{"compound": "NaAgCuF6", "space_group": "P42nm", "method": "r2SCAN+U", "energy above hull [meV/atom]": 64, "density [g/cm³]": 4.45}
{"compound": "ScYCTe", "space_group": "P-3m1", "method": "HSE06", "calculated band gap [eV]": 0.0}
{"compound": "Al5ZnRu4", "space_group": "P4/mmm", "method": "r2SCAN", "states at the Fermi level [per eV per atom]": 0.58}
{"compound": "Cu2Nd2O5", "space_group": "Pbam", "method": "r2SCAN+U", "electrons per atom (filled shells, Nd 5d)": 1.2, "band centre from the valence band top (filled shells, Nd 5d) [eV]": -3.18, "electrons per atom (filled shells, Cu 3d)": 9.2, "band centre from the valence band top (filled shells, Cu 3d) [eV]": -3.60, "electrons per atom (filled shells, O 2p)": 5.0, "band centre from the valence band top (filled shells, O 2p) [eV]": -2.73}
{"compound": "Fe6LiGe4", "space_group": "R-3m", "method": "r2SCAN", "resistivity times mean free path along worst axis [×10⁻¹⁶ Ω m²]": 78.5}
{"compound": "Sr2LaYSe4", "space_group": "P2/m", "method": "r2SCAN+rVV10", "width of hyperbolic range [eV]": 0.00, "mean interband ε2 from 800 to 2500 nm": 3.3}
{"compound": "HgAg2I4", "space_group": "I-4", "experiment": "HgAg2I4 (I-4): band gap = 2.45 eV (nanostructure, diffuse reflectance)", "method": "HSE06", "calculated least direct gap [eV]": 2.20, "calculated band gap with spin-orbit coupling [eV]": 1.90, "calculated least direct gap with spin-orbit coupling [eV]": 1.90}
{"compound": "Pa2ThO7", "space_group": "R-3m", "method": "r2SCAN", "field gradient Vzz (Th) [×10²¹ V/m²]": -4.89, "field gradient's asymmetry (Th)": 0.00, "quadrupole coupling size (Th) [MHz]": 368, "highest NQR line (Th) [MHz]": 110, "field gradient Vzz (Pa) [×10²¹ V/m²]": 2.54, "field gradient's asymmetry (Pa)": 0.00}
{"compound": "MoWNb", "space_group": "C2/m", "method": "r2SCAN", "interband ε2 (0.5 eV)": 37, "interband ε2 (0.75 eV)": 35, "interband ε2 (1 eV)": 37, "interband ε2 (1.25 eV)": 36, "interband ε2 (1.5 eV)": 31, "interband ε2 (2 eV)": 25}
{"compound": "CuCa2O2I2", "space_group": "I4/mmm", "method": "r2SCAN+rVV10", "electron density of states mass [m_e]": 2.3, "effective density of conduction states at 300 K [per cm³]": 8.9e+19, "distance to the next conduction band of its spin [eV]": 3.21, "hole mass [m_e]": 0.70, "hole density of states mass [m_e]": 2.6, "effective density of valence states at 300 K [per cm³]": 1e+20}
{"compound": "Ga3Rh2Ca3", "space_group": "Pnma", "method": "r2SCAN", "elastic constant (C11) [GPa]": 93.6, "elastic constant (C12) [GPa]": 59.7, "elastic constant (C13) [GPa]": 49.9, "elastic constant (C22) [GPa]": 129, "elastic constant (C23) [GPa]": 47.1, "elastic constant (C33) [GPa]": 74.5}
{"compound": "SnInSc", "space_group": "P21/c", "method": "r2SCAN", "states at Fermi level with spin-orbit coupling [per eV per atom]": 0.37}
{"compound": "RhCo2Ti3", "space_group": "P4/mmm", "method": "r2SCAN", "elastic constant (C11) [GPa]": 260, "elastic constant (C12) [GPa]": 139, "elastic constant (C13) [GPa]": 126, "elastic constant (C33) [GPa]": 290, "elastic constant (C44) [GPa]": 82.1, "elastic constant (C66) [GPa]": 82.9}
{"compound": "MnBiKCl6", "space_group": "P-31c", "method": "r2SCAN+U+rVV10", "mean electron effective mass [m_e]": 1.60}
{"compound": "In2Sc4O", "space_group": "I4/mmm", "method": "r2SCAN", "bulk modulus [GPa]": 83}
{"compound": "Ta2Mn4O9", "space_group": "P-3c1", "experiment": "bulk modulus = 153.3 GPa (powder, high-pressure synchrotron XRD)", "method": "r2SCAN+U", "bulk modulus [GPa]": 159}
{"compound": "PtIr2Ca2", "space_group": "Immm", "method": "r2SCAN", "reflectance (450 nm) [%]": 46, "reflectance (550 nm) [%]": 44, "reflectance (633 nm) [%]": 47, "reflectance (650 nm) [%]": 48}
{"compound": "NiPbTeO6", "space_group": "P-31c", "method": "HSE06", "calculated band gap [eV]": 2.3}
{"compound": "RuCoYB2", "space_group": "I-4m2", "method": "r2SCAN", "mean interband ε2 from 800 to 2500 nm": 29}
{"compound": "TiVAu", "space_group": "P4/nmm", "method": "r2SCAN", "nearest neighbours (V–V) [Å]": 2.66, "nearest neighbours (Ti–Au) [Å]": 2.73}
{"compound": "Y4Pd12Ga", "space_group": "Im-3m", "method": "r2SCAN", "plasma frequency [eV]": 3.27, "rms Fermi velocity [×10⁵ m/s]": 7.67, "resistivity times mean free path [×10⁻¹⁶ Ω m²]": 35.8}
{"compound": "IrRh5Ta6", "space_group": "Immm", "method": "r2SCAN", "mean Bader charge (Ta) [e]": 1.12, "mean Bader charge (Rh) [e]": -1.05, "mean Bader charge (Ir) [e]": -1.48}
{"compound": "SrPtSb2", "space_group": "P21/m", "method": "r2SCAN+rVV10", "interband ε2 (3 eV)": 9.7, "interband ε2 (5 eV)": 7.5}
{"compound": "Sc5Rh3", "space_group": "P63/mcm", "method": "r2SCAN", "resistivity times mean free path along worst axis [×10⁻¹⁶ Ω m²]": 25.3}
{"compound": "Cu3Cs2F8", "space_group": "C2/m", "method": "r2SCAN", "electron density of states mass [m_e]": 19, "effective density of conduction states at 300 K [per cm³]": 2e+21, "distance to the next conduction band of its spin [eV]": 0.13, "hole density of states mass [m_e]": 25, "effective density of valence states at 300 K [per cm³]": 3.1e+21, "distance to the next valence band of its spin [eV]": 0.00}
{"compound": "NpPaCa2O8", "space_group": "P2/m", "method": "r2SCAN shifted to the HSE06 gap", "calculated onset above band gap [eV]": 0.06, "onset of direct absorption at 10 per μm [eV]": 3.06, "direct absorption at 589 nm [per μm]": 0.00, "efficiency of an ideal solar cell 0.5 μm thick by direct absorption [%]": 13.5}
{"compound": "HgLaTlTe3", "space_group": "Cmcm", "method": "r2SCAN+rVV10", "energy above hull [meV/atom]": 5, "cohesive energy [eV/atom]": 3.41, "density [g/cm³]": 7.48, "formation energy with spin-orbit coupling [eV/atom]": -0.919}
{"compound": "InMg2", "space_group": "Pnma", "method": "r2SCAN", "states at the Fermi level per eV per atom of its element (In 5s)": 0.090, "states at the Fermi level per eV per atom of its element (In 5p)": 0.47}
{"compound": "ordered Rb0.5Li0.5F", "space_group": "C2/c", "method": "r2SCAN", "distance to the next valence band [eV]": 0.00}
{"compound": "C5H12ClNO", "space_group": "P21/c", "method": "r2SCAN+rVV10", "energy above hull [meV/atom]": 95, "cohesive energy [eV/atom]": 4.15, "density [g/cm³]": 1.43}
{"compound": "Ta4CTe5", "space_group": "C2/m", "method": "r2SCAN", "wavelength (dip in reflectance) [nm]": 450, "reflectance (dip in reflectance) [%]": 37}
{"compound": "CdTl2CsF5", "space_group": "Immm", "method": "r2SCAN", "field gradient Vzz (Cs) [×10²¹ V/m²]": 7.68, "field gradient's asymmetry (Cs)": 0.15, "quadrupole coupling size (Cs) [MHz]": 0.637, "highest NQR line (Cs) [MHz]": 0.136, "field gradient Vzz (Tl) [×10²¹ V/m²]": -7.38, "field gradient's asymmetry (Tl)": 0.73}